Calculated properties

Task: estimate the DFT (PBEsol) result for a zinc-blende TaC(1 1 0) slab (15.3 Å thin film).
Answer: work function 4.1 eV
When TaC (Fm-3m) is measured, the work function is 3.8 eV.

Q: What does WC give for a Pb₃GeSn₂(11-20) slab [#156] (9.5 Å thin film)?
A: The work function is 4.0 eV.

Task: estimate the DFT (PBE) result for the (010) surface of IrMoO5 [Amm2] (3.9 Å film).
Answer: work function 5.7 eV

Task: estimate the DFT-LDA result for a Co₂GeSi(1 0 0) slab [#4] (18.1 Å thin film).
Answer: work function 4.8 eV

Task: estimate the DFT (PBEsol) result for a Ti₂WSi₆(0 0 1) slab [#12] (9.1 Å thin film).
Answer: work function 4.9 eV

Q: What does DFT-LDA give for a two-dimensional (2D) nanosheet of 2H graphite (C) (2-layer) (remark: doubtful)?
A: The work function is 4.5 eV.
Measurements on C (P63/mmc) find a work function of 4.8 eV (film, 7 layers, Kelvin probe force microscopy in ultra-high vacuum).

Task: estimate the r2SCAN meta-GGA result for a (010)-cut slab of HfZrSi₂ (film thickness ~11 Å, plane indexed on the ordered lattice, Ta replacing the outermost Zr atoms).
Answer: work function 4.5 eV

Task: estimate the PBE+D3(BJ) result for a two-dimensional (2D) nanosheet of MoPI [#186] (3-layer) (remark: doubtful).
Answer: work function 5.2 eV

Q: What does rVV10 give for a (001)-cut slab of TaSi₂ (thickness of about 8 Å, with substitution of the outermost Si by Ge)?
A: The work function is 4.5 eV.

Q: What does r2SCAN meta-GGA give for a marcasite NaO₂(0 1 0) slab (8.3 Å thin film)?
A: The work function is 5.1 eV.

Task: estimate the DFT-LDA result for a PdSeS(0 1 0) slab [#14] (11.5 Å thin film).
Answer: work function 5.0 eV

Task: estimate the DFT (PBE) result for the (010) surface of Sn2Si3C2Ge3 [Cm] (7.5 Å film).
Answer: work function 4.4 eV

Q: What does DFT (PBE) give for the (110) surface of TiPtSi [F-43m] (4.2 Å film)?
A: The work function is 4.1 eV.

Task: estimate the DFT (PBEsol) result for a TiCu(11-20) slab [#187] (6.8 Å thin film).
Answer: work function 3.6 eV

Q: What does PBE+D3(BJ) give for a CaBe₂Ge₂(1 0 0) slab [#129] (4.0 Å thin film)?
A: The work function is 3.8 eV.

Task: estimate the DFT (PBE) result for a ZrNbN₂(11-20) slab [#187] (4.6 Å thin film).
Answer: work function 3.6 eV

Task: estimate the r2SCAN meta-GGA result for the (100) surface of Te [Cmmm] (6.8 Å film) (remark: doubtful).
Answer: work function 4.8 eV
In the lab, Te (P3121) shows a work function of 4.65 eV (photoelectric).

Task: estimate the DFT (PBEsol) result for a NiCuAl₂(1 1 0) slab [#123] (4.1 Å thin film).
Answer: work function 4.8 eV

Q: What does DFT-LDA give for a CoNiGeSi(1 0 0) slab [#4] (4.5 Å thin film)?
A: The work function is 4.8 eV.

Q: What does DFT (PBEsol) give for the (010) surface of ZrP2 [Pnma] (7.0 Å film)?
A: The work function is 4.5 eV.

Task: estimate the DFT (PBE) result for a MoGaSi(0001) slab [#153] (6.6 Å thin film).
Answer: work function 4.1 eV

Task: estimate the r2SCAN meta-GGA result for an IrCoGeSi(1 0 0) slab [#4] (13.9 Å thin film).
Answer: work function 4.6 eV

Task: estimate the DFT (PBE) result for a PdBiSb(0 0 1) slab [#2] (12.6 Å thin film).
Answer: work function 4.0 eV

Task: estimate the HSE06 hybrid DFT result for the (110) surface of NbAs [I41md] (4.8 Å film).
Answer: work function 4.6 eV

Task: estimate the DFT (PBEsol) result for the (100) surface of FeB-type TiSi [Pnma] (6.5 Å film).
Answer: work function 3.0 eV

Task: estimate the DFT (PBEsol) result for a Co₂Pd(1 0 0) slab [#71] (5.2 Å thin film).
Answer: work function 4.5 eV

Q: What does DFT (PBE) give for a Mn₂GaAl(1 1 0) slab [#47] (13.0 Å thin film)?
A: The work function is 4.6 eV.

Task: estimate the DFT (PBE) result for a TiN(0 0 1) slab (6.3 Å thin film).
Answer: work function 2.8 eV
Experiment gives TiN (Fm-3m) a work function of 4.6 eV.

Q: What does DFT (PBEsol) give for a NbAs₂(0 1 0) slab [#12] (6.8 Å thin film)?
A: The work function is 4.4 eV.

Q: What does DFT (PBEsol) give for a (100)-cut slab of Nb₂C (ca. 11 Å thick)?
A: The work function is 3.4 eV.

Q: What does r2SCAN meta-GGA give for a Cl-for-Se substitution in a sheet of ZrSnS₂Se₂ (25% Cl-doped)?
A: The work function is 5.4 eV.

Task: estimate the DFT (PBE) result for a Fe₃Co₂(0001) slab [#166] (8.2 Å thin film).
Answer: work function 4.3 eV